CuSiO3 in Pmma, +1.5% uniaxial strain along [010]
functional: HSE06+D3(BJ)
remark: not the ground state
maximum site-projected spin moment: 0.779 μ_B
strain energy: 2.903 meV per atom
axial stress under uniaxial loading (tensile positive): 5.519 GPa

HgSO4 in No. 31
functional: PET-OMAD-S (machine-learned potential)
bulk modulus B: 65 GPa

MnP-type NiGe
functional: rVV10
D(E) averaged from about 0.4 eV below to about 0.4 eV above E_F: 0.365 states/eV per atom

Ag5Ge in No. 12
functional: DFT (PBEsol)
mean atomic volume: 16.7 Å³ per atom

Sr2Cd3O5 in No. 71
functional: hybrid DFT (HSE06)
remark: doubtful
calculated lowest direct band-gap energy E_dir: 2.057 eV

RuGa2 in No. 70
functional: PET-OMAD-S (machine-learned potential)
mean κ_lat (T = 300 K): 6.358 W/(m·K)
Tr(κ_L)/3 at room temperature with zero isotopic mass variance: 6.499 W/(m·K)
measured: thermal conductivity 7 W/(m K) (polycrystal, 95% dense, 295 K, laser flash)

HfPdGeSi in No. 31, on the lattice of TiPdGeSi
functional: HSE12
calculated bandgap energy: 0.00 eV

Cr3Si-type Mo3Sn
functional: N12
D(E) averaged from about 0.2 eV below to about 0.2 eV above E_F: 0.609 states/eV per atom

BaYB2O6 in No. 148
functional: PBEsol+U
calculated bandgap energy: 0.00 eV

GaBP2 in No. 115, +0.8% uniaxial strain along [100]
functional: hybrid DFT (HSE06)
calculated lowest direct band-gap energy E_dir: 1.424 eV

Sr2OI2 in No. 72
functional: r2SCAN+D3(BJ)
remark: doubtful: it includes the strain energy of another functional's geometry
E_f: -2.59 eV atom⁻¹

V2GeN in No. 194
functional: DFT (r2SCAN)
mean atomic volume: 11.6 Å³ per atom